Calculated properties

DFT-PBEsol gives SrAl2HfO6 in No. 155 (1.5 GPa) a calculated electronic band gap of 3.79 eV.
DFT-PBEsol gives SnGeSi2O8 in No. 65 (20 GPa) a calculated electronic band gap of 3.41 eV.
PBE+D3(BJ) predicts that YVSe2Te2 in P-6m2 (on the lattice of ScVSe2Te2) has a calculated electronic band gap of 0.00 eV.
DFT-PBEsol gives K2NaAlF6 in Fm-3m (-2% biaxial strain in the (111) plane) a calculated electronic band gap of 7.18 eV.
As measured, unstrained TeO3 (VF3-type rhombohedral (phase I, beta-TeO3), R-3c) has a band gap of 3.25 eV (powder). HSE06@PBE predicts that beta-TeO3 (biaxial ε_∥ = -1.5%, (0001) plane) has a calculated electronic band gap of 2.70 eV.
rSCAN gives Cu2AgSn in No. 225 a calculated electronic band gap of 0.00 eV.
In the lab, unstrained CuGaO2 (phase not stated) shows an optical gap of 3.6 eV (direct absorption edge, at F and L points). HSE06+D3(BJ)-ATM predicts that 2H-CuGaO2 in No. 194 (biaxial ε_∥ = +2%, (0001) plane) has a calculated electronic band gap of 2.03 eV.
PW91 gives AgTaS3 in Amm2 a calculated electronic band gap of 0.00 eV.
In experiments on GaP0.75As0.25 (alloy, F-43m), the band gap is 2.12 eV (300 K, indirect, single-crystal epitaxial film, optical measurement). SCAN gives Ga4P3As in No. 8 (ε_[010] = +1.5%, uniaxial) a calculated electronic band gap of 1.46 eV.
optB88-vdW predicts that Si4C3Ge in No. 8 has a calculated electronic band gap of 0.00 eV.
DFT-PBE gives ZrW2Mo in No. 10 (5 GPa) a calculated electronic band gap of 0.00 eV.
Measurements on BaTiO3 (P4mm) find a band gap of 3.2 eV (tetragonal, approximate). GLLB-SC gives tetragonal BaTiO3 in No. 99 a calculated electronic band gap of 3.86 eV.
Experiment gives ZnTe (F-43m) a band gap of 2.26 eV (bulk). HSE06@PBE predicts that ZnTe in No. 180 has a calculated electronic band gap of 1.28 eV.
DFT-PBEsol gives Sn2GeTe3 in P-3m1 (-2% biaxial strain in the (0001) plane) a calculated electronic band gap of 0.00 eV.
DFT-HSE06 gives SnSi2Ge3 in Imm2 (-3% uniaxial strain along [010]) a calculated electronic band gap of 0.72 eV.
DFT-r2SCAN gives HfZr5N6 in P-6m2 (+2.4% biaxial strain in the (10-10) plane) a calculated electronic band gap of 0.00 eV.